{"compound": "B1 LiCl", "method": "DFT-PBE", "volume [Å³/atom]": 17.2, "expt.": "volume 17.00 Å³/atom (diffraction)"}
{"compound": "Zr-Ga compound ZrGa3", "space_group": "I4/mmm, #139", "method": "SevenNet-l3i5 (machine-learned potential)", "volume [Å³/atom]": 17.7, "expt.": "volume 17.21 Å³/atom (diffraction)"}
{"compound": "β-InSe", "system": "external pressure of 1.5 GPa", "method": "PBE+D4", "volume [Å³/atom]": 28.4}
{"compound": "InGaAlSb3", "space_group": "P3m1", "system": "+0.5% biaxial strain in the (0001) plane", "method": "DFT-PBEsol", "volume [Å³/atom]": 31.8}
{"compound": "tetragonal perovskite BaTiO3", "method": "DFT-PBEsol", "volume [Å³/atom]": 12.7, "expt.": "volume 12.86 Å³/atom (diffraction)"}
{"compound": "nickel antimonide (NiSb2)", "space_group": "Pnnm, #58", "method": "MACE-MPA-0 (machine-learned potential)", "volume [Å³/atom]": 21.6, "expt.": "volume 20.95 Å³/atom (diffraction)"}
{"compound": "Th3B2C3", "space_group": "P2/m, #10", "system": "uniaxial strain ∥ [001]: -1%", "method": "PET-MAD-S 1.6 (machine-learned potential)", "volume [Å³/atom]": 15.5}
{"compound": "S", "space_group": "P3121, #152", "method": "r2SCAN+D4", "volume [Å³/atom]": 25.3, "expt.": "S (Fddd): volume 25.32 Å³/atom (diffraction)"}
{"compound": "beta-Zn2P2O7", "method": "PET-MAD-S 1.6 (machine-learned potential)", "volume [Å³/atom]": 10.7, "expt.": "Zn2P2O7 (C2/c): volume 11.02 Å³/atom (350 K, diffraction)"}
{"compound": "C54-TiSi2", "system": "biaxially strained by +3% in the (001) plane", "method": "DFT-PBEsol", "volume [Å³/atom]": 14.5, "expt.": "unstrained TiSi2 (Fddd): volume 14.14 Å³/atom (diffraction)"}
{"compound": "SiO2", "space_group": "Fd-3m, #227", "method": "DFT (LDA)", "volume [Å³/atom]": 17.1, "expt.": "volume 15.04 Å³/atom (diffraction)"}
{"compound": "ordered Sn0.5Si0.5C", "space_group": "P63mc, #186", "method": "PET-OMat-S (machine-learned potential)", "volume [Å³/atom]": 13.4}
{"compound": "silver palladium oxide (Ag2PdO2)", "space_group": "Immm, #71", "method": "AM05", "volume [Å³/atom]": 13.4, "expt.": "volume 13.56 Å³/atom (diffraction)"}
{"compound": "barium strontium hafnium oxide (BaSrHf2O6)", "space_group": "P4/mmm, #123", "system": "uniaxial strain ∥ [110]: +2%", "method": "DFT-PBEsol", "volume [Å³/atom]": 14.2}
{"compound": "magnesium mercury zinc oxide (Mg2HgZnO4)", "space_group": "P4mm, #99", "method": "DFT-r2SCAN", "volume [Å³/atom]": 11.3}
{"compound": "Si2CGe", "space_group": "Cm, #8", "system": "biaxially strained by -2% in the (010) plane", "method": "CHGNet 0.3.0 (machine-learned potential)", "remark": "doubtful: it relaxed to a cell whose proportions differ from the given one's by over 8%", "volume [Å³/atom]": 14.5}
{"compound": "ordered Mg0.75Cd0.25", "space_group": "Pm-3m, #221", "system": "uniaxial strain ∥ [001]: +2.4%", "method": "DFT-PBEsol", "volume [Å³/atom]": 21.5}
{"compound": "HfSSe", "space_group": "P3m1", "system": "-2.4% biaxial strain in the (0001) plane", "method": "rev-vdW-DF2", "volume [Å³/atom]": 22.7}
{"compound": "ordered Ga0.75Al0.25N", "space_group": "P3m1, #156", "system": "biaxially strained by +0.5% in the (0001) plane", "method": "GFN1-xTB (tight binding)", "volume [Å³/atom]": 12.9}
{"compound": "YAlO3", "space_group": "R-3", "system": "at 8 GPa", "method": "revPBE", "volume [Å³/atom]": 11.2, "expt.": "YAlO3 (P63/mmc) at ambient pressure: volume 12.34 Å³/atom (diffraction)"}
{"compound": "Zn3S2Se", "space_group": "P3m1", "system": "at 1.5 GPa", "method": "DFT-PBEsol", "volume [Å³/atom]": 19.9}
{"compound": "orthorhombic Co2P", "method": "PET-OMat-S (machine-learned potential)", "volume [Å³/atom]": 10.7, "expt.": "volume 10.92 Å³/atom (diffraction)"}
{"compound": "Lu-Ni-Sn compound Lu12Ni2Sn3", "space_group": "I4/mmm, #139", "method": "DFT-PBE", "volume [Å³/atom]": 25.6}
{"compound": "AlB3N4", "space_group": "Pmm2, #25", "system": "external pressure of 1 GPa", "method": "rev-vdW-DF2", "volume [Å³/atom]": 9.7}